VPtNi (Pmmm, No. 47), (110) face, slab thickness = 4.3 Å / r2SCAN meta-GGA (remark: doubtful: it includes the strain energy of another functional's geometry) / γ$_{surf}$: 2.08 J m⁻²
Ca2NI (R-3m), (11-20) surface, 3.8 Å film / GGA-PBEsol / valence band maximum below the vacuum level: 3.39 eV
C11b niobium disilicide (I4/mmm, No. 139), Zr substitutional on Nb (Zr$_{\mathrm{Nb}}$), site fraction 1/9 / GGA-PBE (remark: doubtful: it includes the strain energy of another functional's geometry) / energy of substitution: 0.43 eV
beta-silicon nitride, (0001) face, slab thickness = 4.4 Å / PBE0@PBE / calculated band gap: 3.35 eV; vs experiment: bulk Si3N4 (cubic spinel, Fd-3m): band gap = 4.8 eV (powder, soft X-ray absorption and emission spectroscopy)